Computed values

GLLB-SC gives Cu3AgZn2Si2Te8 [C2, monoclinic] (+0.5% biaxial strain in the (010) plane) a calculated energy band gap of 0.72 eV.
rev-vdW-DF2 predicts that Ag2RuBr6 [R-3, rhombohedral] has a calculated energy band gap of 0.00 eV.
HSE06 gives CaMgHg2Al2 [P-3m1, trigonal] a calculated energy band gap of 0.00 eV.
evGW0@r²SCAN gives YInTi2O7 [Imma, orthorhombic] a calculated energy band gap of 2.80 eV.
GW (G₀W₀@PBEsol) predicts that hcp copper has a calculated energy band gap of 0.00 eV. In the lab, Cu (Fm-3m) shows a band gap of 0 eV (a metal, no gap).
MVS predicts that YB6 [Pm-3m] (+2% biaxial strain in the (110) plane) has a calculated energy band gap of 0.00 eV.
LDA gives CaZnCdSO6 [R3] (remark: doubtful: the cells may differ in a second way, such as a distortion that only some of them made, so their differences needn't come from the stated change) a calculated energy band gap of 2.38 eV.
r²SCAN gives Fe3Cu4 [R3] (+4.5% biaxial strain in the (10-10) plane, other dimensions held) a calculated energy band gap of 0.00 eV.
HSE06 gives In2AlN3 [I4/mmm, tetragonal] a calculated energy band gap of 1.95 eV.
revPBE0 gives NiPbCl6 [R-3, rhombohedral] a calculated energy band gap of 1.90 eV.
HSE06 gives Nb2O5 [Pmma] a calculated energy band gap of 2.70 eV. As measured, Nb2O5 (phase not stated) has a band gap of 3.41 eV.
WC gives K2BaPtO4 [I-4m2] a calculated energy band gap of 0.00 eV.